Computed values

Al2InN3 (space group Cm, No. 8), (010) biaxial strain, ε = -1.2% by PBE => a 11.91 Å, b 3.282 Å, unit cell dimension c 7.652 Å, calculated density 4.833 g cm⁻³, nearest-neighbor distance averaged over all atoms 1.933 Å, distance from nitrogen to the closest atom in its first coordination shell 1.849 Å
GaInPAs (space group P3m1, No. 156) by PBE => a 4.119 Å, unit cell dimension c 6.837 Å, calculated density 4.800 g cm⁻³, nearest-neighbor distance averaged over all atoms 2.510 Å, distance from phosphorus to the closest atom in its first coordination shell 2.485 Å, distance from P to its farthest first-shell neighbor 2.583 Å
In2O3 (indium oxide) (space group Pnma, No. 62) by r²SCAN => a 5.730 Å, b 3.165 Å, unit cell dimension c 13.11 Å, calculated density 7.756 g cm⁻³, nearest-neighbor distance averaged over all atoms 2.139 Å, closest interatomic contact involving indium 2.093 Å; vs experiment: In2O3 (Ia-3): density 7.2 g/cm³
Ni2Co5SiGe3 (space group P-6m2, No. 187) by PBEsol => a 3.885 Å, unit cell dimension c 9.756 Å, calculated density 8.567 g cm⁻³, nearest-neighbor distance averaged over all atoms 2.302 Å, distance from silicon to the closest atom in its first coordination shell 2.243 Å, distance from Si to its farthest first-shell neighbor 2.543 Å
HfZrNb2O8 (space group Pm), -1.5% uniaxial strain along [001] by PBEsol => a 5.364 Å, b 3.300 Å, unit cell dimension c 7.691 Å, calculated density 7.431 g cm⁻³, nearest-neighbor distance averaged over all atoms 2.061 Å, distance from niobium to the closest atom in its first coordination shell 2.043 Å
NbTi3HfN5 (space group R3m, No. 160), (0001) biaxial strain, ε = -0.5% by PBE => a 3.059 Å, unit cell dimension c 37.83 Å, calculated density 7.883 g cm⁻³, nearest-neighbor distance averaged over all atoms 2.153 Å, distance from hafnium to the closest atom in its first coordination shell 2.213 Å, distance from Hf to its farthest first-shell neighbor 2.216 Å
2H-copper scandium oxide by PBEsol => a 3.207 Å, unit cell dimension c 11.32 Å, calculated density 4.627 g cm⁻³, nearest-neighbor distance averaged over all atoms 1.890 Å; vs experiment: a = 3.216, c = 11.407 Å (100 K, diffraction)
AlGaInAs3 (space group P3m1, No. 156), (0001) biaxial strain, ε = -3% by PBE => a 4.029 Å, unit cell dimension c 20.85 Å, calculated density 4.942 g cm⁻³, nearest-neighbor distance averaged over all atoms 2.494 Å, distance from arsenic to the closest atom in its first coordination shell 2.471 Å, distance from As to its farthest first-shell neighbor 2.660 Å
CrRh2BiO6 (space group R3, No. 146) by PBE+U => a 5.393 Å, unit cell dimension c 14.29 Å
ordered Ge0.625Si0.375 (space group R3m, No. 160), +1.5% axial strain in the [0001] direction by PBEsol => a 3.930 Å, unit cell dimension c 39.14 Å, calculated density 4.256 g cm⁻³, nearest-neighbor distance averaged over all atoms 2.411 Å, distance from silicon to the closest atom in its first coordination shell 2.409 Å, distance from Si to its farthest first-shell neighbor 2.423 Å
Al3Ir (space group R-3m, No. 166), -0.8% axial strain in the [1-100] direction by r²SCAN => a 2.862 Å, unit cell dimension c 25.23 Å, calculated density 7.567 g cm⁻³, nearest-neighbor distance averaged over all atoms 2.619 Å, distance from aluminum to the closest atom in its first coordination shell 2.565 Å, distance from Al to its farthest first-shell neighbor 2.883 Å
MoTaZr2C4 (space group C2/m, No. 12), (100) biaxial strain, ε = +3% by r²SCAN => a 10.52 Å, b 3.307 Å, unit cell dimension c 5.735 Å, calculated density 8.584 g cm⁻³, nearest-neighbor distance averaged over all atoms 2.281 Å, distance from carbon to the closest atom in its first coordination shell 2.257 Å
TaSb2VO10 (space group Amm2, No. 38), (010) biaxial strain, ε = +2.25% by PBEsol => a 7.092 Å, b 6.858 Å, unit cell dimension c 9.524 Å, calculated density 4.556 g cm⁻³, nearest-neighbor distance averaged over all atoms 1.853 Å, distance from antimony to the closest atom in its first coordination shell 1.900 Å
beta-germanium tetrabromide, (001) biaxial strain, ε = +3% by r2SCAN+D3(BJ) => a 10.44 Å, b 6.946 Å, unit cell dimension c 10.11 Å, calculated density 3.645 g cm⁻³, nearest-neighbor distance averaged over all atoms 2.282 Å, distance from germanium to the closest atom in its first coordination shell 2.279 Å; vs experiment: GeBr4 (P21/c): a = 10.183, b = 6.779, c = 10.292 Å (single crystal, 93 K, single-crystal X-ray diffraction, on the paper's own axes)
B2 W0.5Mo0.5 by PBE => a 3.170 Å, calculated density 14.59 g cm⁻³, nearest-neighbor distance averaged over all atoms 2.745 Å
rhombohedral bismuth selenide, (0001) biaxial strain, ε = +0.8% by PBE+D3(BJ) => a 4.178 Å, unit cell dimension c 28.17 Å, calculated density 7.660 g cm⁻³, nearest-neighbor distance averaged over all atoms 2.912 Å, distance from selenium to the closest atom in its first coordination shell 2.871 Å, distance from Se to its farthest first-shell neighbor 3.075 Å; vs experiment: unstrained Bi2Se3 (R-3m): density 7500 kg/m³; unstrained Bi2Se3 (tetradymite, R-3m): a = 4.14, c = 28.7 Å (298 K)
PdNiSi2 (space group P21/m) by PBE => a 5.409 Å, b 3.410 Å, unit cell dimension c 5.938 Å, calculated density 6.710 g cm⁻³, nearest-neighbor distance averaged over all atoms 2.352 Å, β (conventional cell) 90.47 degrees
GaB4P5 (space group Imm2, No. 44), at p = 0.5 GPa by PBEsol => a 3.296 Å, b 16.66 Å, unit cell dimension c 4.712 Å, calculated density 3.438 g cm⁻³, nearest-neighbor distance averaged over all atoms 1.997 Å, ⟨d_NN⟩ (B site, 4-fold coordination) 1.986 Å
AlCuF4 (space group Cmmm, No. 65) by PBE+D3(BJ) => a 6.831 Å, b 7.450 Å, unit cell dimension c 2.860 Å, calculated density 3.799 g cm⁻³, nearest-neighbor distance averaged over all atoms 1.876 Å, distance from copper to the closest atom in its first coordination shell 2.171 Å
Mn (manganese) (space group Fmmm, No. 69), at p = 20 GPa by PBE => a 2.709 Å, b 3.862 Å, unit cell dimension c 3.933 Å, calculated density 8.867 g cm⁻³, nearest-neighbor distance averaged over all atoms 2.359 Å, distance from manganese to the closest atom in its first coordination shell 2.359 Å; vs experiment: Mn (body-centred cubic) at ambient pressure: density 7.43 g/cm³
NbTaO5 (space group Pmc2_1, No. 26), +1.5% axial strain in the [010] direction by PBE => a 3.612 Å, b 5.843 Å, unit cell dimension c 11.96 Å, calculated density 4.656 g cm⁻³, nearest-neighbor distance averaged over all atoms 1.864 Å, distance from tantalum to the closest atom in its first coordination shell 1.821 Å
Au6In4SnBi (space group C2/m) by PBE => a 14.71 Å, b 5.030 Å, unit cell dimension c 9.533 Å, calculated density 11.61 g cm⁻³, nearest-neighbor distance averaged over all atoms 2.891 Å, β (conventional cell) 127.1 degrees
2H-tungsten diselenide, at p = 0.5 GPa by PBE+D3(BJ) => a 3.273 Å, unit cell dimension c 12.71 Å, calculated density 9.625 g cm⁻³, nearest-neighbor distance averaged over all atoms 2.532 Å, distance from selenium to the closest atom in its first coordination shell 2.532 Å, distance from Se to its farthest first-shell neighbor 2.532 Å; vs experiment: WSe2 (2H, P63/mmc) at ambient pressure: a = 3.286 Å; WSe2 (hexagonal, P63/mmc) at ambient pressure: density 9 g/cm³
ZnI2O6 (space group P21), -1.5% biaxial strain in the (001) plane by r²SCAN => a 5.414 Å, b 5.042 Å, unit cell dimension c 9.530 Å, calculated density 5.300 g cm⁻³, nearest-neighbor distance averaged over all atoms 1.846 Å, distance from oxygen to the closest atom in its first coordination shell 1.819 Å; vs experiment: ZnI2O6 (P21): a = 10.931, b = 5.126, c = 10.929 Å (single crystal, single-crystal X-ray diffraction, on the paper's own axes); unstrained ZnI2O6 (phase not stated): density 5.063 g/cm³ (278 K)